Calculated properties

At the SevenNet-l3i5 (machine-learned potential) level, Nb5Mo3 [P4/mmm, #123] ((100) biaxial strain, ε = -1%) shows a V/N of 17.3 Å³ per atom. According to M06-SX, La2Hf2O7 [C2/m, #12] has a V/N of 18.0 Å³ per atom. According to r²SCAN, CoNiAgCu [Pmm2, #25] has a V/N of 12.7 Å³ per atom. At the MS1 level, TaNbSi [Fmmm, #69] shows a V/N of 16.0 Å³ per atom. According to DFT-LDA, TaP [I41md] (+0.8% biaxial strain in the (001) plane) has a V/N of 15.4 Å³ per atom. At the r2SCAN+SOC level, Cs2K2BeBi2 [R3m] shows a V/N of 48.3 Å³ per atom. According to r²SCAN, TaVIr2 [I-4m2] has a V/N of 14.8 Å³ per atom. At the rVV10 level, HfPt2S5Se [P3m1] shows a V/N of 20.8 Å³ per atom. According to r2SCAN+D3(BJ), CsRbKP [F-43m] has a V/N of 34.4 Å³ per atom. At the rev-vdW-DF2 level, 3R-MoSSe shows a V/N of 19.1 Å³ per atom. According to r²SCAN, zinc-blende InP [F-43m] (-2% biaxial strain in the (110) plane) has a V/N of 25.1 Å³ per atom. Measurements on unstrained InP (F-43m) find a volume of 25.03 Å³/atom (diffraction). According to rVV10, tetragonal CHN (remark: doubtful: two programs disagree under rVV10) has a V/N of 12.7 Å³ per atom. At the MACE-MPA-0+D3(BJ) (machine-learned potential) level, AlPOSe3 [P1] shows a V/N of 23.2 Å³ per atom. At the r²SCAN level, Na2CuAs [Cmcm, #63] (uniaxial strain ε = +1% along [001]) shows a V/N of 20.8 Å³ per atom. At the HSE06+D3(BJ) level, In3GaTe2SeS [Cm, #8] shows a V/N of 29.6 Å³ per atom. At the r2SCAN+SOC level, CaPdAgZn [R3m, #160] shows a V/N of 20.7 Å³ per atom. At the Stillinger-Weber (force field) level, CdHg5S2Se4 [P1, #1] ((001) biaxial strain, ε = +1%) shows a V/N of 27.3 Å³ per atom. At the r²SCAN level, Y3GeS2 [P-3m1, #164] shows a V/N of 22.8 Å³ per atom. At the AM05 level, LaAgSb [P6_3/mmc, #194] shows a V/N of 26.0 Å³ per atom. According to GGA-PBEsol, SrLa [P4/nmm, #129] has a V/N of 41.9 Å³ per atom. At the DFT-LDA level, Ba2ScLiO4 [P4/mmm] shows a V/N of 16.1 Å³ per atom. At the AM05 level, Ni2SeO [Fmmm, #69] shows a V/N of 13.4 Å³ per atom. According to HSE06+D3(BJ), ScLuTe3 [Cmc2_1, #36] has a V/N of 29.9 Å³ per atom. At the BEEF-vdW level, NiAu2Zn [I-4m2, #119] shows a V/N of 15.7 Å³ per atom.